Simulation summary

RuCS in Pmn21, ε_biax = -3.6% in the (100) plane, all other strains zero
functional: DFT (PBE)
average DOS within approximately ±0.2 eV of the Fermi level: 0.255 states/eV per atom
E_strain: 63.61 meV/atom
mean in-plane stress (negative in compression): -25.90 GPa

rock salt ZrO in Fm-3m
functional: DFT (PBEsol)
remark: doubtful
average DOS within approximately ±0.2 eV of the Fermi level: 0.438 states/eV per atom

Pt2Pd3RuSi3 in Pm, -1.5% uniaxial strain along [100]
functional: vdW-DF
average DOS within approximately ±0.2 eV of the Fermi level: 0.397 states/eV per atom

Pt4SiGe3 in Pm, +3% biaxial strain in the (001) plane, other dimensions held
functional: r2SCAN meta-GGA
average DOS within approximately ±0.2 eV of the Fermi level: 0.256 states/eV per atom
E_strain: 29.52 meV/atom
mean in-plane stress (negative in compression): 9.083 GPa

AlZrCN in P4/mmm, -0.75% biaxial strain in the (001) plane
functional: DFT (PBEsol)
average DOS within approximately ±0.2 eV of the Fermi level: 0.245 states/eV per atom
E_strain: 2.193 meV/atom
mean in-plane stress (negative in compression): -4.124 GPa

Fe2MnPt3Ni2 in Pmmm
functional: DFT (PBEsol)
remark: not the ground state
average DOS within approximately ±0.2 eV of the Fermi level: 0.853 states/eV per atom
spin polarization near E_F: -31.65 %
largest local magnetic moment (spin contribution): 3.122 μB

Ba2Pd4PAs3 in P4mm
functional: vdW-DF-cx
remark: doubtful
average DOS within approximately ±0.2 eV of the Fermi level: 0.394 states/eV per atom

BaFe2HfO6 in P4/mmm
functional: DFT-LDA
average DOS within approximately ±0.2 eV of the Fermi level: 0.522 states/eV per atom
spin polarization near E_F: -56.80 %
largest local magnetic moment (spin contribution): 1.881 μB

PdFe in Pm-3m
functional: DFT-LDA
remark: not the ground state
average DOS within approximately ±0.2 eV of the Fermi level: 1.508 states/eV per atom
mean carrier speed at the Fermi energy: 2.758 10⁵ m/s
spin polarization near E_F: -85.04 %
C11: 133.4 GPa
C12: 242.0 GPa
C44: 98.25 GPa

IrPtGeSi in Pm
functional: DFT-LDA
average DOS within approximately ±0.2 eV of the Fermi level: 0.164 states/eV per atom

MoS2, sheet
functional: DFT (PBE)
average DOS within approximately ±0.2 eV of the Fermi level: 0.483 states/eV per atom

SnTiSe4, sheet
functional: r2SCAN meta-GGA
remark: doubtful
average DOS within approximately ±0.2 eV of the Fermi level: 0.177 states/eV per atom

SiNiGe in P63/mmc
functional: DFT (PBE)
average DOS within approximately ±0.2 eV of the Fermi level: 0.504 states/eV per atom

cubic SrRuO3
functional: DFT-LDA
remark: doubtful
average DOS within approximately ±0.2 eV of the Fermi level: 0.775 states/eV per atom
largest local magnetic moment (spin contribution): 0.629 μB
expt.: SrRuO3 (perovskite, Pnma): ordered moment = 1.4 μB (for Ru, neutron diffraction)

Ti2CuAl3 in Cm
functional: r2SCAN meta-GGA
average DOS within approximately ±0.2 eV of the Fermi level: 0.678 states/eV per atom

AlVTe4 in P-6m2
functional: PBE+D3(BJ)
average DOS within approximately ±0.2 eV of the Fermi level: 0.543 states/eV per atom
spin polarization near E_F: -29.15 %
largest local magnetic moment (spin contribution): 0.890 μB

purple plague (AuAl2)
functional: DFT (PBE)
average DOS within approximately ±0.2 eV of the Fermi level: 0.304 states/eV per atom
mean carrier speed at the Fermi energy: 10.89 10⁵ m/s

rock salt CrN, ε_[111] = -3%, uniaxial
functional: AM05
remark: not the ground state; doubtful: the average over energy may be far from the value at the Fermi level itself, and can even change the other way
average DOS within approximately ±0.2 eV of the Fermi level: 1.243 states/eV per atom

PbAl2SnO6 in P4/mmm, at the lattice parameters of PbRu2SnO6
functional: r2SCAN meta-GGA
average DOS within approximately ±0.2 eV of the Fermi level: 0.294 states/eV per atom

MnFeCo3Ni3 in P-4m2, biaxially strained by +2% in the (001) plane
functional: DFT (PBEsol)
average DOS within approximately ±0.2 eV of the Fermi level: 1.120 states/eV per atom
spin polarization near E_F: -20.14 %
largest local magnetic moment (spin contribution): 2.847 μB

Y4PSe3 in Pm-3m, on the lattice of Y4PS3
functional: DFT (PBEsol)
remark: doubtful
average DOS within approximately ±0.2 eV of the Fermi level: 0.338 states/eV per atom

ZrWN2 in P-6m2, under 4 GPa pressure
functional: SCAN
average DOS within approximately ±0.2 eV of the Fermi level: 0.170 states/eV per atom
mean carrier speed at the Fermi energy: 2.868 10⁵ m/s

TiVCo2 in Pmm2, biaxially strained by +2.4% in the (001) plane
functional: DFT-LDA
average DOS within approximately ±0.2 eV of the Fermi level: 1.461 states/eV per atom
mean carrier speed at the Fermi energy: 2.266 10⁵ m/s

Sr2MnMoO6 in Fm-3m, under 2 GPa pressure
functional: optB88-vdW
remark: doubtful
average DOS within approximately ±0.2 eV of the Fermi level: 0.238 states/eV per atom
spin polarization near E_F: -94.31 %
largest local magnetic moment (spin contribution): 1.696 μB
expt.: Sr2MnMoO6 (P21/c) at ambient pressure: ordered moment = 4.17 μB (for Mn, 1.8 K, neutron powder diffraction)